Calculations on Ba10Sb4O3 in #139 with r2SCAN+rVV10 yield an unscreened Drude ħω_p of 2.11 eV, a minimum Drude plasma frequency over polarization directions of 1.04 eV, a lowest plasmon energy of 1.20 eV, an above-plasmon transparency window width of 0.00 eV, a solar absorptance of an opaque sample of 68 % and a visible transmittance T_vis at a film thickness of 10 nm of 57 %.
With r2SCAN, we obtain for FeNi3 in Pmmn a mean atomic volume of 11 Å³/atom. When FeNi3 (Pm-3m) is measured, the volume is 11.14 Å³/atom (diffraction).
Calculations on C13H20O2 in Cc with r2SCAN+rVV10 shifted to the HSE06 gap yield a refractive index n (λ → ∞) of 1.61, an optical permittivity ε_opt of 2.58, a n(589 nm) of 1.62, a long-wavelength Δn of 0.074, an optical anisotropy Δn (589 nm) of 0.084 and a V_d of 52.
With r2SCAN, we obtain for CaY2ScAs4 in #10 an imaginary part of the interband dielectric function at 3 eV of 6.4 and an imaginary part of the interband dielectric function at 5 eV of 6.6.